V2CN (space group #123), (110) in-plane biaxial strain of -1.6%
functional: PBE+D2
electronic density of states near the Fermi level (within about 0.2 eV): 0.634 states/eV per atom
average vF: 4.684 10⁵ m/s
strain energy: 10.68 meV per atom
avg. in-plane stress (+ = tension): -12.74 GPa

ScNbSn4 (space group #97), biaxially strained by +1.5% in the (110) plane, cell otherwise fixed
functional: GGA-PBEsol
electronic density of states near the Fermi level (within about 0.2 eV): 0.747 states/eV per atom
strain energy: 5.014 meV per atom
avg. in-plane stress (+ = tension): 2.330 GPa

monoclinic silver antimony disulfide (space group #15), uniaxially strained by +1.5% along [001], zero transverse strain
functional: r²SCAN
nearest-neighbor distance averaged over all atoms: 2.458 Å
minimum first-shell coordination distance d_min of Ag: 2.394 Å
maximum first-shell bond length around silver: 2.643 Å

Y3InO (space group #221)
functional: GGA-PBEsol
average volume per atom: 21.0 Å^3/atom

Ba3ZrHf2O9 (space group #123), +1.5% uniaxial deformation along [001]
functional: DFT-LDA
average lateral strain: -0.281 %

K2Na3Ag3Se4 (space group #8)
functional: AM05
computed minimum vertical band gap: 1.009 eV

KLiSe (space group #129), -0.8% uniaxial deformation along [100]
functional: PBE+D4
average volume per atom: 24.0 Å^3/atom
measured: unstrained KLiSe (P4/nmm): volume = 24.62 Å³/atom (diffraction)

IrPtSi2 (space group Pmn21)
functional: PET-OMAD-S (machine-learned potential)
remark: without LO-TO splitting
highest phonon wavenumber at q = 0 (without LO–TO splitting): 439 cm^-1

Ni2Co21B6 (space group #225)
functional: MACE-MPA-0 (machine-learned potential)
lowest zone-centre optic mode frequency (negative when imaginary): 87.31 cm^-1

Ta2TiW2C5 (space group #12)
functional: PET-OMAD-S (machine-learned potential)
ΔHf: -0.45 eV per atom

ordered In0.5Al0.5P0.5Sb0.5 (space group #160), +1% uniaxial deformation along [11-20]
functional: MACE-MPA-0+D3(BJ) (machine-learned potential)
average volume per atom: 27.1 Å^3/atom

ordered Zr0.5Ti0.5Si2 (space group #38), under 12 GPa pressure
functional: GGA-PBE
electronic density of states near the Fermi level (within about 0.2 eV): 0.212 states/eV per atom